Calculations on monoclinic Cs3KAg2As2 (Pm, No. 6) with GGA-PBEsol (remark: doubtful) yield a mean electronic relative permittivity of 7.298 and a long-wavelength refractive index (mean over directions) of 2.701.
Calculations on zinc blende magnesium telluride (-0.5% biaxial strain in the (110) plane) with GGA-PBEsol yield a mean electronic relative permittivity of 5.585 and a long-wavelength refractive index (mean over directions) of 2.363.
With GGA-PBEsol, we obtain for tetragonal Ti2Au2AlGa (P-4m2, No. 115) (remark: doubtful) a mean electronic relative permittivity of 24.98 and a long-wavelength refractive index (mean over directions) of 4.998.
Calculations on rhombohedral Li6WO6 (R-3, No. 148) with DFT-LDA yield a mean electronic relative permittivity of 3.627, a long-wavelength refractive index (mean over directions) of 1.904 and a birefringence (extraordinary less ordinary index) of -0.018.
With GGA-PBEsol, we obtain for tetragonal Rb2CaSnTe4 (I-42m, No. 121) (remark: doubtful) a mean electronic relative permittivity of 6.798 and a long-wavelength refractive index (mean over directions) of 2.607.
Calculations on monoclinic NaAuTeSe2 (C2/c, No. 15) with GGA-PBEsol (remark: doubtful) yield a mean electronic relative permittivity of 13.59 and a long-wavelength refractive index (mean over directions) of 3.686.
With HLE16, we obtain for monoclinic Sr2LuNbO6 (C2/m, No. 12) a mean electronic relative permittivity of 4.082 and a long-wavelength refractive index (mean over directions) of 2.021.
With GGA-PBEsol, we obtain for Ga2AlPAs2 (Imm2) (-1% biaxial strain in the (010) plane) (remark: doubtful) a mean electronic relative permittivity of 11.35 and a long-wavelength refractive index (mean over directions) of 3.369.
Calculations on monoclinic CuAg2VS3Se (Cm, No. 8) with GGA-PBEsol (remark: doubtful) yield a mean electronic relative permittivity of 6.846 and a long-wavelength refractive index (mean over directions) of 2.616.
With GAM, we obtain for trigonal ScAl3S4F4 (P3m1, No. 156) a mean electronic relative permittivity of 3.298, a long-wavelength refractive index (mean over directions) of 1.816 and a birefringence (extraordinary less ordinary index) of -0.332.
With r2SCAN meta-GGA, we obtain for monoclinic C6H7NS3 (P21/m, No. 11) a mean electronic relative permittivity of 3.088 and a long-wavelength refractive index (mean over directions) of 1.757.
With GGA-PBEsol, we obtain for tetragonal Yb4Bi2O (I4/mmm, No. 139) (remark: doubtful) a mean electronic relative permittivity of 17.88 and a long-wavelength refractive index (mean over directions) of 4.229.
With GGA-PBEsol, we obtain for In2Al3PAs4 (Imm2) (+1% biaxial strain in the (001) plane) (remark: doubtful) a mean electronic relative permittivity of 11.12 and a long-wavelength refractive index (mean over directions) of 3.335.
With SOGGA, we obtain for monoclinic Sr2MgI6 (C2/m, No. 12) a mean electronic relative permittivity of 3.749 and a long-wavelength refractive index (mean over directions) of 1.936.
When BeO (P63mc) is measured, the electronic permittivity is 3 (optical dielectric constant), the refractive index is 1.73 and the size of the birefringence is 0.015 (bromellite, at 589 nm). With DFT-LDA, we obtain for wurtzite beryllium oxide a mean electronic relative permittivity of 3.117, a long-wavelength refractive index (mean over directions) of 1.766 and a birefringence (extraordinary less ordinary index) of 0.018.
With GGA-PBEsol, we obtain for AlInCr2O8 (P-3m1) a mean electronic relative permittivity of 5.051 and a long-wavelength refractive index (mean over directions) of 2.247.
Measurements on AlSb (F-43m) find an electronic permittivity of 9.88 (zincblende, 300 K) and a refractive index of 3.4 (approximate). Calculations on zinc blende aluminum antimonide with PBEsol+D3(BJ) yield a mean electronic relative permittivity of 12.03, a long-wavelength refractive index (mean over directions) of 3.468 and a birefringence (extraordinary less ordinary index) of 0.000.
With r2SCAN meta-GGA, we obtain for monoclinic SnH7N3O3 (P21/c, No. 14) a mean electronic relative permittivity of 2.534 and a long-wavelength refractive index (mean over directions) of 1.592.
With r2SCAN+D4, we obtain for orthorhombic Cs2UO4 (cesium uranate) (Cmmm, No. 65) a mean electronic relative permittivity of 2.846 and a long-wavelength refractive index (mean over directions) of 1.687.
With EV93, we obtain for cubic Zn3PbTe4 (P-43m, No. 215) a mean electronic relative permittivity of 8.840, a long-wavelength refractive index (mean over directions) of 2.973 and a birefringence (extraordinary less ordinary index) of 0.000.
Calculations on Rb3NaS2 (P-4m2) with HLE16 yield a mean electronic relative permittivity of 2.585 and a long-wavelength refractive index (mean over directions) of 1.608.
Calculations on hexagonal KGeP (P63mc, No. 186) with HLE16 yield a mean electronic relative permittivity of 6.966 and a long-wavelength refractive index (mean over directions) of 2.639.
With EV93, we obtain for tetragonal Ti2SiGeO8 (I-4m2, No. 119) a mean electronic relative permittivity of 5.780, a long-wavelength refractive index (mean over directions) of 2.404 and a birefringence (extraordinary less ordinary index) of -0.020.
As measured, SiC (F-43m) has an electronic permittivity of 6.52 and a refractive index of 2.6264 (cubic, at 691 nm, 300 K, high purity, defect free). As measured, SiC (phase not stated) has a size of the birefringence of 0.043 (single crystal, at 589 nm). Calculations on 3C-silicon carbide (F-43m, No. 216) with GGA-PBEsol yield a mean electronic relative permittivity of 7.057, a long-wavelength refractive index (mean over directions) of 2.656 and a birefringence (extraordinary less ordinary index) of 0.000.
Calculations on orthorhombic InAl2As3 (Imm2, No. 44) (-1% uniaxial strain along [001]) with GGA-PBEsol (remark: doubtful) yield a mean electronic relative permittivity of 10.90 and a long-wavelength refractive index (mean over directions) of 3.302.
With GGA-PBEsol, we obtain for monoclinic Ca2Sb2O7 (calcium pyroantimonate) (P21, No. 4) (remark: doubtful) a mean electronic relative permittivity of 4.496 and a long-wavelength refractive index (mean over directions) of 2.120.
Calculations on Mg6GeO8 (Fm-3m) with BLYP yield a mean electronic relative permittivity of 3.009, a long-wavelength refractive index (mean over directions) of 1.735 and a birefringence (extraordinary less ordinary index) of 0.000.
As measured, RbF (Fm-3m) has an electronic permittivity of 1.96 and a refractive index of 1.396 (at 589 nm, 298 K). Calculations on rock salt rubidium fluoride (Fm-3m, No. 225) with GGA-PBEsol yield a mean electronic relative permittivity of 2.142, a long-wavelength refractive index (mean over directions) of 1.464 and a birefringence (extraordinary less ordinary index) of 0.000.
Calculations on monoclinic Ga5P2As2Sb (C2, No. 5) with GGA-PBEsol (remark: doubtful) yield a mean electronic relative permittivity of 13.85 and a long-wavelength refractive index (mean over directions) of 3.722.
With GGA-PBEsol, we obtain for cubic KBaBi (F-43m, No. 216) (remark: doubtful) a mean electronic relative permittivity of 6.865 and a long-wavelength refractive index (mean over directions) of 2.620.
With r2SCAN meta-GGA, we obtain for triclinic C12H14N4O6Cd (P-1, No. 2) a mean electronic relative permittivity of 2.760 and a long-wavelength refractive index (mean over directions) of 1.661.
With GGA-PBEsol, we obtain for trigonal MgHgBeS3 (P3m1, No. 156) (remark: doubtful) a mean electronic relative permittivity of 6.141 and a long-wavelength refractive index (mean over directions) of 2.478.